First-principles data

Task: estimate the SevenNet-0 (machine-learned potential) result for Ni2Pd2Cu (Cmcm).
Answer: atomic volume 12.9 A^3/atom

Task: estimate the PBEsol result for rock salt indium(III) nitride (at 1 GPa).
Answer: aggregate compressional wave velocity V_P 6.163 km s⁻¹, polycrystalline shear wave velocity 3.523 km s⁻¹, θ_D from elastic constants 502.2 K and average DOS within approximately ±0.2 eV of the Fermi level 0.027 states/eV per atom
As measured, InN (P63mc) at ambient pressure has a Debye temperature of 660 K (298 K).

Q: What does PET-OMat-S (machine-learned potential) give for Mg4ZrTaFe2Rh8 (I4/mmm)?
A: The lowest ω_opt(Γ) (< 0 if imaginary) is 109.8 cm^-1.

Q: What does LDA give for Pd5Pt (P-62m)?
A: The average DOS within approximately ±0.2 eV of the Fermi level is 2.266 states/eV per atom.

Task: estimate the PBEsol result for Ti2N2Se (P63/mmc).
Answer: lowest ω_opt(Γ) (< 0 if imaginary) 84.51 cm^-1

Q: What does r2SCAN give for α-PbO2-type stannic oxide (Pbcn) (-3% biaxial strain in the (100) plane)?
A: The largest Sn–ligand distance in the first coordination shell is 2.108 Å and the (100) out-of-plane strain is 3.466 %.

Q: What does SevenNet-0 (machine-learned potential) give for Mn3Al5 (Cmmm) (remark: doubtful: it relaxed to a cell whose proportions differ from the given one's by over 8%)?
A: The formation energy is -0.27 eV/atom.

Q: What does HSE06 give for Al4SiC4 (P63mc) (+1% uniaxial strain along [0001])?
A: The calculated smallest valence-to-conduction band gap at the same k-point is 2.710 eV, the E_strained − E_unstrained is 1.330 meV per atom and the uniaxial stress σ (positive in tension) is 3.916 GPa.
As measured, unstrained Al4SiC4 (hexagonal wurtzite-type Al4SiC4, P63mc) has a smallest direct gap of 3.2 eV (phase modulated spectroscopic ellipsometry).

Q: What does r2SCAN give for RbKMgSnTe4 (P422)?
A: The hole conductivity effective mass (directional harmonic mean) is 0.774 m_e and the energy per atom referenced to the I222 atomic arrangement is 10.11 meV per atom.

Task: estimate the LAK result for TiVCN (R3m).
Answer: average DOS within approximately ±0.2 eV of the Fermi level 0.411 states/eV per atom and mean carrier speed at the Fermi energy 4.356 10⁵ m/s

Task: estimate the r2SCAN result for WPt4Ni3 (I4/mmm).
Answer: formation energy -0.16 eV/atom

Task: estimate the v2-sregTM result for CoAu2Al2 (I4/mmm) (on the lattice of CoCu2Al2).
Answer: total magnetic moment per atom 0.31 μB per atom

Q: What does BEEF-vdW give for V5Te4 (I4/m) (at 1.5 GPa) (remark: doubtful)?
A: The total magnetic moment per atom is 0.51 μB per atom.

Task: estimate the revTPSS result for Mg3Pd4Hg2 (P-3m1) (remark: doubtful: it includes the strain energy of another functional's geometry).
Answer: formation energy -0.46 eV/atom

Q: What does r2SCAN give for Pu2O3 (P-3m1) (+3.6% uniaxial strain along [11-20])?
A: The max. atomic spin moment m_s is 4.335 μ_B, the E_strained − E_unstrained is 7.522 meV per atom and the uniaxial stress σ (positive in tension) is 4.642 GPa.
When Pu2O3 (P-3m1) is measured, the ordered moment is 0.6 μB (for Pu, below 19 K, by neutron diffraction, on a polycrystal).

Q: What does HSE06 give for InGa2AlSb4 (Ama2)?
A: The strong-absorption edge at α = 10 × 10⁴ cm⁻¹ is 1.958 eV, the reflectance R at λ = 589 nm is 42.66 %, the real refractive index (589 nm) is 4.577, the k at 589 nm is 0.908, the real refractive index (193 nm) is 0.927 and the k at 193 nm is 2.565.